We ran DFT-PBEsol on Au2O2Se (space group I4/mmm) (same cell size and shape as Bi2O2Se) and found that its calculated band gap Eg is 0.00 eV.
When AlFeBi2O6 (space group Amm2) is calculated with DFT-PBE (remark: not the ground state), the highest spin magnetic moment among all atomic sites is 3.219 μB.
We ran DFT-PBE on HgCu2 (space group P-3m1) (remark: doubtful) and found that its average Fermi velocity is 9.842 10⁵ m/s.
We ran DFT-PBE on alpha-Sn2P2O7 (space group P21/c) and found that its V/N is 16.4 Å^3/atom. Measurements on Sn2P2O7 (P-1) find a volume of 15.19 Å³/atom (293 K, diffraction).
We ran PET-OMAD-S (machine-learned potential) on InAl2Ni (space group P2/m) ((001) plane strained biaxially by -1.2%) and found that its E(ε) − E(0) is 1.822 meV atom⁻¹ and its average in-plane stress (tensile positive) is -1.489 GPa.
We ran DFT-PBEsol on GaScO3 (space group Pnma) and found that its calculated smallest valence-to-conduction band gap at the same k-point is 4.384 eV.
We ran SevenNet-0 (machine-learned potential) on rock-salt CaSe and found that its V/N is 26.5 Å^3/atom.
When VCa4O6 (space group R-3c) is calculated with DFT (r2SCAN), the highest spin magnetic moment among all atomic sites is 0.920 μB.